B11 TiAg [#129]
functional: PET-MAD-S 1.6 (machine-learned potential)
formation enthalpy: -0.06 eV/atom
expt.: formation enthalpy = -3.199 kJ/mol (powder, direct synthesis calorimetry)

monoclinic AgGaSe2O8 [#12], ε_[001] = +2.4%, uniaxial
functional: HSE06 hybrid DFT
d_max from Ga to its first coordination shell: 1.994 Å
average strain perpendicular to the loading direction: -0.062 %

tetragonal Zr4Cr2IrRh [#123], in the Nb4Cr2IrRh lattice
functional: PBEsol+SOC
total magnetic moment per atom: 0.10 μB/atom

trigonal Ca2HgO3 [#164]
functional: SevenNet-0+D3(BJ) (machine-learned potential)
volume per atom: 14.1 Å^3/atom

monoclinic Pb3ZrTi2O9 [#6]
functional: MACE-MPA-0 (machine-learned potential)
formation enthalpy: -2.50 eV/atom

LaBiO4 [C2/c], +1% uniaxial strain along [010]
functional: MACE-MPA-0 (machine-learned potential)
volume per atom: 15.3 Å^3/atom

Fe2CoGe [F-43m], +2% biaxial strain in the (110) plane
functional: PBEsol+DMFT
calculated electronic band gap: 0.00 eV

orthorhombic ordered FeCo2Si1.5Ge0.5 [#25], +2% [001] uniaxial strain, lateral dimensions fixed
functional: r2SCAN meta-GGA
mean density of states in a window of roughly ±0.2 eV centred on EF: 0.599 states/eV per atom
spin polarization around the Fermi energy: -28.60 %
maximum site-projected spin moment: 2.595 Bohr magnetons

hexagonal ordered GaTe0.5S0.5 [#187], P3m1-ordered, unlike-pair fraction 0%
functional: rev-vdW-DF2
remark: doubtful: a label or description may not fit the structure that was computed
energy per atom referenced to the P63mc atomic arrangement: 0.047 meV per atom

trigonal RaMgBiH [#156]
functional: PET-MAD-S 1.6 (machine-learned potential)
bulk modulus B: 35 GPa

monoclinic Ba4Cu2S5O [#12]
functional: SevenNet-0 (machine-learned potential)
volume per atom: 25.9 Å^3/atom

MgHg3S4 [R3m], +2% uniaxial strain along [1-100], other dimensions held
functional: HSE06 hybrid DFT
calculated electronic band gap: 0.90 eV

cubic Ti3Au [#223], in the Zr3Au lattice
functional: r2SCAN meta-GGA
mean density of states in a window of roughly ±0.2 eV centred on EF: 1.293 states/eV per atom

CrFePt6 [P4/mmm], -0.8% biaxial strain in the (110) plane
functional: r2SCAN meta-GGA
mean density of states in a window of roughly ±0.2 eV centred on EF: 0.975 states/eV per atom
spin polarization around the Fermi energy: 35.60 %
maximum site-projected spin moment: 3.543 Bohr magnetons
E_strain: 1.685 meV per atom
mean biaxial stress (tension positive): -2.495 GPa

rhombohedral Na4ZnAs2 [#166]
functional: PET-MAD-S 1.6+D3(BJ) (machine-learned potential)
Hill shear modulus: 8.67 GPa
modulus of elasticity (Hill average): 23.24 GPa
second-order elastic constant C11: 45.72 GPa
second-order elastic constant C12: 7.68 GPa
second-order elastic constant C13: 14.02 GPa
second-order elastic constant C33: 60.09 GPa

β-MoSi2 [P6222], +0.8% biaxial strain in the (10-10) plane
functional: HSE06 hybrid DFT
c lattice constant: 6.600 Å
D_calc: 6.316 g/cm³
nearest-neighbor distance averaged over all atoms: 2.559 Å
minimum first-shell coordination distance d_min of Mo: 2.569 Å
d_max from Mo to its first coordination shell: 2.676 Å
(10-10) out-of-plane strain: -0.365 %
expt.: unstrained MoSi2 (C40, hexagonal, P6222): density = 6.29 g/cm³ (X-ray); unstrained MoSi2 (CrSi2 type, P6222): a = 4.605, c = 6.56 Å (low-temperature phase)

monoclinic MgAgAlSe3 [#8], ε_[010] = -2%, uniaxial
functional: MS0
me*: 0.19 m₀

BaPdZn3 [Pm-3m], at 4 GPa
functional: HSEsol
volume per atom: 21.7 Å^3/atom

monoclinic GeIBr2 [#12], pressurized to 2 GPa
functional: evGW0@r2SCAN
calculated electronic band gap: 4.37 eV

tetragonal YCr2Ga2 [#139]
functional: MACE-MPA-0 (machine-learned potential)
volume per atom: 18.0 Å^3/atom

Sr2FeIr4Ge3 [P-4m2], -1.5% uniaxial strain along [110]
functional: LDA+SOC
mean density of states in a window of roughly ±0.2 eV centred on EF: 0.653 states/eV per atom
maximum site-projected spin moment: 2.482 Bohr magnetons
maximum absolute local orbital moment: 0.093 Bohr magnetons

monoclinic Rb2SrSn2S4 [#12], under biaxial strain of -1% in the (001) plane
functional: evGW@r2SCAN
calculated electronic band gap: 1.96 eV

trigonal Ba2MnZnO2SeS [#156]
functional: r2SCAN meta-GGA
me*: 0.32 m₀

tetragonal Y3Ru2Al [#123]
functional: PET-OMat-S (machine-learned potential)
Hill shear modulus: 35.68 GPa
modulus of elasticity (Hill average): 93.81 GPa
second-order elastic constant C11: 144.1 GPa
second-order elastic constant C12: 63.67 GPa
second-order elastic constant C13: 62.96 GPa
second-order elastic constant C33: 102.7 GPa